DFT results

- intermetallic ScAgCuIn [No. 216], under biaxial strain of -2% in the (001) plane: LDA DOS near EF (about ±0.2 eV) 0.390 states/eV per atom, avg. Fermi velocity vF 5.844 10⁵ m/s
- BaPdP2 [Cmcm]: HSE06 DOS near EF (about ±0.2 eV) 0.273 states/eV per atom
- strontium osmium iridium selenide (SrOsIrSe6) [No. 149]: WC DOS near EF (about ±0.2 eV) 0.584 states/eV per atom
- lead germanide (PbGe) [No. 51], fixed SnGe cell: TM DOS near EF (about ±0.2 eV) 0.213 states/eV per atom, avg. Fermi velocity vF 5.050 10⁵ m/s
- MoPt2-type VPt2 [Immm], -1.5% biaxial strain in the (010) plane: PBEsol DOS near EF (about ±0.2 eV) 0.646 states/eV per atom, avg. Fermi velocity vF 4.987 10⁵ m/s, energy relative to the unstrained structure 7.545 meV per atom, ⟨σ∥⟩ (tension positive) -5.775 GPa
- intermetallic TiWPtAl3 [No. 38], -2% [010] uniaxial strain: AM05 DOS near EF (about ±0.2 eV) 0.317 states/eV per atom
- HfNbC [R3m], on the lattice of TiNbC: HISS+SOC DOS near EF (about ±0.2 eV) 0.480 states/eV per atom, avg. Fermi velocity vF 5.177 10⁵ m/s
- Ru7Ir [P-6m2]: HSE06 DOS near EF (about ±0.2 eV) 0.604 states/eV per atom
- MgTaZn2 [Fm-3m]: BEEF-vdW DOS near EF (about ±0.2 eV) 0.936 states/eV per atom, avg. Fermi velocity vF 3.194 10⁵ m/s, intraband plasma frequency ωp (isotropic average) 4.853 eV, direction-averaged resistivity scaling figure of merit (ρ0λ) 8.123 10⁻¹⁶ Ω m²
- Co3RuGeSi3 [R3]: r²SCAN DOS near EF (about ±0.2 eV) 0.376 states/eV per atom, electron spin polarization in an energy window around EF -48.20 %, maximum site-projected spin moment 0.478 μ_B
- intermetallic YMgAl [No. 189]: OFR2 DOS near EF (about ±0.2 eV) 0.565 states/eV per atom
- intermetallic MnCo3 [No. 221]: PBEsol DOS near EF (about ±0.2 eV) 1.424 states/eV per atom, avg. Fermi velocity vF 2.751 10⁵ m/s, electron spin polarization in an energy window around EF 35.32 %, maximum site-projected spin moment 2.159 μ_B; vs measured: Co0.75Mn0.25 (alloy, Fm-3m): ordered moment = 0.6 μB (for Co, average moment)
- TiRuAl [P-62m]: r²SCAN DOS near EF (about ±0.2 eV) 0.861 states/eV per atom
- indium aluminum oxide (InAlO3) [No. 221]: MS2 DOS near EF (about ±0.2 eV) 0.242 states/eV per atom
- cadmium tin sulfide (CdSnS2) [No. 38]: LDA DOS near EF (about ±0.2 eV) 0.261 states/eV per atom, avg. Fermi velocity vF 4.883 10⁵ m/s
- LuTiGe4 [Amm2]: PBEsol (remark: doubtful: it relaxed to a cell whose proportions differ from the given one's by over 8%) DOS near EF (about ±0.2 eV) 0.335 states/eV per atom, VRH shear modulus G 68.81 GPa, VRH Young's modulus 167.5 GPa, ν_VRH 0.217, polycrystalline longitudinal sound velocity 4.832 km/s, vt (polycrystal) 2.905 km/s
- intermetallic CoPdAgIn [No. 47], shear strain of +4.5% between the [001] and [010] directions: LDA (remark: doubtful: it relaxed to a cell whose proportions differ from the given one's by over 8%) DOS near EF (about ±0.2 eV) 0.933 states/eV per atom, avg. Fermi velocity vF 2.190 10⁵ m/s, electron spin polarization in an energy window around EF -71.10 %, maximum site-projected spin moment 0.924 μ_B, energy relative to the unstrained structure 5.411 meV per atom, shear stress 2.595 GPa
- tin sulfide (Sn4S5) [No. 87], under biaxial strain of -1.2% in the (110) plane: LDA DOS near EF (about ±0.2 eV) 0.412 states/eV per atom, energy relative to the unstrained structure 2.203 meV per atom, ⟨σ∥⟩ (tension positive) -1.286 GPa
- intermetallic NiAl4 [No. 139]: LDA DOS near EF (about ±0.2 eV) 0.326 states/eV per atom
- barium niobium oxide (Ba2NbO4) [No. 139]: PBEsol DOS near EF (about ±0.2 eV) 0.388 states/eV per atom, VRH shear modulus G 56.41 GPa, VRH Young's modulus 147.3 GPa, second-order elastic constant C11 244.1 GPa, second-order elastic constant C12 66.28 GPa, second-order elastic constant C13 76.97 GPa
- gamma′-Ni3Al [No. 221], +1% [001] uniaxial strain: vdW-DF2 DOS near EF (about ±0.2 eV) 0.958 states/eV per atom, avg. Fermi velocity vF 2.309 10⁵ m/s, electron spin polarization in an energy window around EF -44.62 %, maximum site-projected spin moment 0.248 μ_B, energy relative to the unstrained structure 0.365 meV per atom, uniaxial stress (+ tensile, − compressive) 1.048 GPa; vs measured: unstrained Ni3Al (cubic Cu3Au type (L1_2), Pm-3m): ordered moment = 0.075 μB (for Ni, magnetisation)
- intermetallic BaPtZn3 [No. 107]: PBEsol DOS near EF (about ±0.2 eV) 0.469 states/eV per atom, VRH shear modulus G 18.91 GPa, VRH Young's modulus 51.64 GPa, second-order elastic constant C11 92.23 GPa, second-order elastic constant C12 33.73 GPa, second-order elastic constant C13 61.35 GPa
- YCuAl5 [P4/mmm]: WC DOS near EF (about ±0.2 eV) 0.325 states/eV per atom
- NiAs-type NbS, +2% [1-100] uniaxial strain: PBEsol DOS near EF (about ±0.2 eV) 0.641 states/eV per atom, avg. Fermi velocity vF 5.264 10⁵ m/s, energy relative to the unstrained structure 2.663 meV per atom, uniaxial stress (+ tensile, − compressive) 3.233 GPa